C15H12S8 in P21/c | r²SCAN+rVV10 | VB1–VB2 splitting: 0.08 eV
PdTe2 in Pnnm | r²SCAN+rVV10 | bare conduction-electron plasma energy Ep: 4.20 eV | smallest principal value of unscreened ħω_p: 3.68 eV | ħω of the lowest plasmon: 16.98 eV | quasi-static Q_LSPR (−ε1/ε2) at 633 nm: 0.44 | absorptance averaged over the solar spectrum in the opaque limit: 39 % | T_lum (film thickness 10 nm): 36 %; vs observed: PdTe2 (P-3m1): plasma energy = 4.5 eV (roughly, in the basal plane, at a low temperature, from the optical conductivity's spectral weight, on a single crystal)